We ran r2SCAN0 on Ba2ZnV2O8 (P21/c) (on the r2SCAN structure) and found that its calculated direct gap E_g^dir is 6.22 eV.
When K2Cd(CN)4 (Fd-3m) is calculated with r2SCAN+rVV10, the shear modulus of a randomly oriented polycrystal is 2.33 GPa, the E (polycrystalline average) is 6.71 GPa, the isotropic transverse contraction ratio is 0.439, the elastic constant C11 is 22.8 GPa, the elastic constant C12 is 16.2 GPa and the elastic constant C13 is 16.2 GPa.
Experimentally, NbI5 (P-1) has a = 7.591, b = 10.322, c = 6.977 Å (X-ray diffraction, on the paper's own axes). We ran B3LYP on NbI5 (P-1) (remark: it relaxed far from the starting structure) and found that its unit-cell parameter a is 11.781 angstrom, its b lattice parameter is 12.649 angstrom, its c is 14.912 angstrom, its α is 113.04 degrees, its unit cell parameter beta is 90.18 degrees and its γ is 117.05 degrees.
When K2O2 (Cmce) is measured, a = 6.736, b = 7.001, c = 6.479 Å (diffraction, on the paper's own axes). When potassium peroxide (Cmce) is calculated with PBE+D3, the unit-cell parameter a is 6.739 angstrom, the b lattice parameter is 6.958 angstrom and the c is 6.445 angstrom.
In experiments on Zn2P2S6 (C2/m), a = 5.97 Å (on the paper's own axes). When zinc phosphorus trisulfide (C2/m) is calculated with r2SCAN+rVV10, the unit-cell parameter a is 5.946 angstrom, the b lattice parameter is 10.297 angstrom, the c is 6.758 angstrom and the unit cell parameter beta is 106.93 degrees.
As measured, MnSn2 (I4/mcm) has a volume of 19.94 Å³/atom (157 K, diffraction). When manganese distannide (I4/mcm) is calculated with RPBE, the V/N is 21 Å3/atom.
Experimentally, KCl (Fm-3m) has a longitudinal speed of sound of 3.933 km/s (rock salt, 295 K, Hill average from single-crystal elastic constants, ultrasonic pulse), a transverse speed of sound of 2.18 km/s (sylvite) and a Debye temperature of 230 K (approximate). When rock-salt KCl (Fm-3m) is calculated with revTPSS, the longitudinal sound velocity is 3.82 km s⁻¹, the shear wave velocity is 2.18 km s⁻¹ and the Debye temperature (Θ_D) is 222 K.
Measurements on ZnSiN2 (Pna21) find a = 5.246, b = 6.28, c = 5.022 Å (powder XRD, on the paper's own axes). When orthorhombic zinc silicon nitride is calculated with r2SCAN+D3, the unit-cell parameter a is 5.216 angstrom, the b lattice parameter is 6.231 angstrom and the c is 5.005 angstrom.
We ran PBE0 on CoNb2O6 (Pbcn) and found that its total magnetic moment per atom is 0.3 μB per atom.
Experiment gives BaS (Fm-3m) a formation enthalpy of -460 kJ/mol, or -2.384 eV/atom (298 K). When rocksalt barium sulphide is calculated with r2SCAN+rVV10, the ΔE_f is -2.4 eV atom⁻¹.
We ran vdW-DF3-opt2 on Bi4GeTe7 (P-3m1) and found that its V/N is 33 Å3/atom.
Experimentally, Cd (P63/mmc) has a = 2.979, c = 5.616 Å (hcp, polycrystal, 298 K, powder x-ray diffraction). When hcp cadmium metal is calculated with r2SCAN+rVV10, the unit-cell parameter a is 2.948 angstrom and the c is 5.690 angstrom.
Experiment gives Ba2YCu4O8 (Cmmm) a bulk modulus of 108.4 GPa (powder, synchrotron X-ray diffraction in helium at room temperature). When Y-124 (Cmmm) is calculated with vdW-DF2, the bulk modulus K is 92 GPa.
When Cs3Cu2I5 (Pnma) is calculated with r2SCAN, the ΔE_f is -1.2 eV atom⁻¹.
In experiments on EuTiO3 (Pm-3m), the C44 is 116.3 GPa (cubic perovskite, single crystal, 288 K, resonant ultrasound spectroscopy). When ETO (Pm-3m) is calculated with HSE06, the elastic constant C33 is 359 GPa, the elastic constant C44 is 120 GPa and the elastic constant C66 is 120 GPa.
In experiments on Te (P3121), the band gap is 0.33 eV (bulk). We ran DD-r2SCANH on trigonal tellurium (P3121) (on the r2SCAN+rVV10 structure) (remark: without spin–orbit coupling, which may invert its bands) and found that its calculated VBM–CBM gap is 0.4 eV.
Measurements on AgAuTe4 (P2/c) find a highest zone-centre phonon of 158 cm⁻¹ (300 K, polarized Raman). When AgAuTe4 (P2/c) is calculated with optB88-vdW (remark: without LO-TO splitting), the top zone-centre optical mode is 159 1/cm.
As measured, SrGa2O4 (phase not stated) has an optical gap of 4.7 eV (optical absorption). When strontium gallate (P21/c) is calculated with r2SCAN+D4, the calculated VBM–CBM gap is 3.9 eV.
In experiments on BaSrTi2O6 (alloy, Pm-3m), the smallest direct gap is 3.96 eV (film, optical transmittance). We ran DD-r2SCANH with spin-orbit coupling on BaSrTi2O6 (Fm-3m) (on the r2SCAN structure) and found that its calculated direct gap E_g^dir is 3.61 eV.
Experiment gives HoN (Fm-3m) a volume of 14.44 Å³/atom (diffraction). When holmium mononitride (Fm-3m) is calculated with optB88-vdW, the V/N is 14 Å3/atom.
In the lab, CeTe3 (Cmcm) shows b = 26.02 Å (single crystal, X-ray diffraction, on the paper's own axes). We ran r2SCAN on cerium tritelluride (Cmcm) and found that its unit-cell parameter a is 4.414 angstrom, its b lattice parameter is 26.705 angstrom and its c is 4.413 angstrom.
We ran revPBE on TiCl4 (P21/c) (remark: it relaxed far from the starting structure) and found that its ΔE_f is -1.7 eV atom⁻¹.
When CdI2-type manganese iodide is calculated with rev-vdW-DF2 (remark: in its own antiferromagnetic order), the total magnetic moment per atom is 0.0 μB per atom.
As measured, In4Te3 (Pnnm) has a formation enthalpy of -235.5 kJ/mol, or -0.3487 eV/atom (powder, 298.15 K, bomb calorimetry of the reaction with Te to InTe). We ran vdW-DF-cx on tetraindium tritelluride (Pnnm) and found that its ΔE_f is -0.2 eV atom⁻¹.